Simulation summary

According to MS2, K3ClBr2 [No. 164] (P = 0.5 GPa) has a computed band-gap energy of 5.3 eV.

According to HSE06, Zn3Se2Te [No. 44] has a computed band-gap energy of 2.1 eV.

According to DD-PBE0, NiAs-type magnesium monosulfide has a computed band-gap energy of 4.9 eV.

At the HSE06 level, In2SnO5 [Cmcm] shows a computed band-gap energy of 2.9 eV.

At the r2SCANh level, ScSbNi2O6 [No. 146] (under biaxial strain of -1.5% in the (11-20) plane) (remark: not the ground state) shows a computed band-gap energy of 3.9 eV.

According to HISS, Cu3InPd2 [No. 123] (cell parameters taken from Pd2AgCu3) has a computed band-gap energy of 0.0 eV.

At the PBEsol level, HfSr2Se4 [No. 55] shows a computed band-gap energy of 0.9 eV.

According to HISS+SOC, Rb2Ca2SbBi [No. 99] (under uniaxial strain of -3% in the [100] direction) has a computed band-gap energy of 1.6 eV.

At the TPSS level, RuCo2Ga [Fm-3m] shows a computed band-gap energy of 0.0 eV.

At the WC level, strontium digermanide [No. 141] shows a computed band-gap energy of 0.0 eV.

At the HSE06 level, rhombohedral perovskite lanthanum gallium oxide (under biaxial strain of +3.6% in the (0001) plane) shows a computed band-gap energy of 4.7 eV. In experiments on unstrained LaGaO3 (Pnma), the band gap is 4.4 eV.

According to HSE06, ZnPd4La [No. 65] (under biaxial strain of -4.5% in the (100) plane) has a computed band-gap energy of 0.0 eV.